Simulation summary

wurtzite SiGe [P63mc], +2.4% biaxial strain in the (11-20) plane; GFN1-xTB (tight binding); cell volume per atom: 24.0 Å³/atom
Hf3Al3C5 [P63/mmc], +0.5% biaxial strain in the (0001) plane; PET-OMAD-S (machine-learned potential); cell volume per atom: 11.8 Å³/atom
Si [Ia-3], at 4.5 GPa; WC; cell volume per atom: 17.2 Å³/atom; vs experiment: Si (Ia-3) at ambient pressure: volume 18.26 Å³/atom (diffraction)
TiZn2 [Fd-3m], started as R32; PET-OMat-S (machine-learned potential); cell volume per atom: 15.2 Å³/atom; vs experiment: TiZn2 (P63/mmc): volume 15.19 Å³/atom (diffraction)
Mo3IrO8 [R-3]; PET-OMat-S (machine-learned potential); cell volume per atom: 10.7 Å³/atom
CsAu3Se2 [P-3m1], -0.75% biaxial strain in the (10-10) plane; MACE-MPA-0+D3(BJ) (machine-learned potential); cell volume per atom: 29.2 Å³/atom; vs experiment: unstrained CsAu3Se2 (P-3m1): volume 29.64 Å³/atom (diffraction)
MoPI [P-6m2]; rev-vdW-DF2; cell volume per atom: 24.4 Å³/atom
CsCl-type LaZn [Pm-3m]; r2SCAN; cell volume per atom: 26.5 Å³/atom; vs experiment: volume 26.37 Å³/atom (diffraction)
disodium hexafluorotitanate [P-3m1]; PBE; cell volume per atom: 13.3 Å³/atom
BiRuFe2O6 [R3]; PBE (remark: not the ground state); cell volume per atom: 12.1 Å³/atom
chromium(III) vanadate-III; SevenNet-0 (machine-learned potential); cell volume per atom: 12.3 Å³/atom; vs experiment: volume 11.38 Å³/atom (diffraction)
fcc indium metal; PBEsol; cell volume per atom: 25.5 Å³/atom; vs experiment: In (I4/mmm): volume 25.49 Å³/atom (diffraction)